Th-Hg compound ThHg2 (space group No. 194), -3.6% biaxial strain in the (10-10) plane by r2SCAN meta-GGA → V/N 25.0 Å^3/atom [measured: unstrained ThHg2 (P63/mmc): volume = 24.96 Å³/atom (diffraction)]
calcium zirconium titanium oxide Ca2ZrTiO6 (space group No. 123) by r2SCAN meta-GGA → V/N 12.7 Å^3/atom
Zr6CN3 (space group R3), +2.25% uniaxial strain along [0001] by r2SCAN meta-GGA → V/N 14.9 Å^3/atom
zinc cadmium sulfide ZnCd3S4 (space group No. 215), P-42m order by Stillinger-Weber (force field) → V/N 23.5 Å^3/atom
scandium aluminum nitride ScAlN2 (space group No. 12), -3% uniaxial strain along [001] by PET-OMat-S (machine-learned potential) → V/N 9.9 Å^3/atom
Cr3SbF12 (space group Im-3m) by PBE+U → V/N 16.3 Å^3/atom
reidite (zirconium orthosilicate) (space group No. 88), -1% biaxial strain in the (001) plane by rigid-ion Morse (force field) → V/N 9.8 Å^3/atom [measured: unstrained ZrSiO4 (I41/a): volume = 10.09 Å³/atom (diffraction)]
KH3F4 (space group No. 167), +4.5% uniaxial strain along [1-100] by DFT (PBE) → V/N 12.9 Å^3/atom [measured: unstrained KH3F4 (R-3c): volume = 11.86 Å³/atom (diffraction)]